DFT results

| formula | space group | system | method | result | measured |
|---|---|---|---|---|---|
| Ni2RhS4 | Imma | - | r2SCAN+rVV10 | current spin polarization (I_maj − I_min)/(I_maj + I_min) -21 %; root mean square Fermi velocity 2.87 10⁵ m/s; smallest principal value of the plasma frequency tensor 2.32 eV; ρ0λ 21.9 10⁻¹⁶ Ω m²; (ρλ)_min (best transport axis) 15.3 10⁻¹⁶ Ω m²; ρλ along the worst axis 29.6 10⁻¹⁶ Ω m² | - |
| alpha2-Ti3Ga | - | - | GGA-PBEsol | magnetic moment 0.0 Bohr magnetons per atom | - |
| galena (PbS) | Fm-3m | - | r2SCAN+rVV10 | shear elastic modulus 33 GPa; elastic modulus 84 GPa | shear modulus = 27.9 GPa (isotropic average of measured elastic constants), Young's modulus = 70.2 GPa (rock salt, ultrasonic sound velocity) |
| CaCuCd2 | Cmcm | (112) surface | r²SCAN | workfunction 3.6 eV | - |
| GeTe2 | I-42d | (103)-oriented surface | r²SCAN | surface energy per unit area 0.3 J/m^2 | - |
| Mg2HgZnS4 | Pmn2_1 | - | r²SCAN | shear elastic modulus 22 GPa; elastic modulus 59 GPa | - |
| Ga2SnTe | I-42d | - | r2SCAN+rVV10 | shear elastic modulus 27 GPa; elastic modulus 67 GPa | - |
| Na4As3 | Cmcm | - | r2SCAN+rVV10 | ωp (E ∥ a) 3.03 eV; plasma frequency ωp along b 0.48 eV; plasma frequency ωp along c 1.12 eV; largest principal value of the plasma frequency tensor 3.03 eV | - |